Calculated properties

Q: What does LC-ωPBE give for M'-type YTaO$_4$ (on the r2SCAN structure)?
A: The theoretical band-gap energy is 11.40 eV.
Measurements on it find an optical gap of 5.1 eV (at an unstated temperature, from absorption and luminescence, on a powder).

Task: estimate the HSEsol, Reuss's bound, as under hydrostatic pressure result for tetragonal Li$_2$B$_4$O$_7$ in I4$_1$cd.
Answer: compression modulus 35 GPa

Q: What does BEEF-vdW give for scheelite-type BaMoO4 in I41/a?
A: The compression modulus is 51 GPa.
Experimentally, BaMoO4 (I41/a) has a bulk modulus of 56 GPa (scheelite, high-pressure synchrotron powder X-ray diffraction).

Task: estimate the MS2 result for cubic TiNiSb in F-43m.
Answer: volume 17.0 A^3/atom
When it is measured, the volume is 16.87 Å³/atom (diffraction).

Q: What does HSEsol give for epsilon-FeSi in P213?
A: The formation energy from the elements is -0.19 eV per atom.
Experiment gives it a formation enthalpy of -19.2 kcal/mol (FeSi type).

Task: estimate the BEEF-vdW result for mullite-type BiMn$_2$O$_5$.
Answer: compression modulus 123 GPa
In experiments on it, the bulk modulus is 138 GPa (synchrotron powder XRD in diamond anvil cell).

Q: What does AM05 give for half-Heusler HfPdSn?
A: The theoretical band-gap energy is 0.42 eV.

Task: estimate the HSEsol result for Rh2O3 in R-3c.
Answer: volume 10.2 A^3/atom